Simulation summary

DFT-r2SCAN predicts that Pt6Pd2SrTe (P6/mmm) has a calculated bandgap energy of 0.00 eV.
r2SCAN+rVV10 predicts that Sc3Pt2Rb3S10 (Cm) has a calculated bandgap energy of 1.12 eV.
DFT-r2SCAN gives Cs3(B12H12)Br (R-3m) a calculated bandgap energy of 5.39 eV.
In the lab, CrSi2 (P6222) shows a band gap of 0.4 eV (hexagonal C40, quoted from earlier experiments). DFT-HSE06 gives C40 chromium disilicide a calculated bandgap energy of 1.38 eV.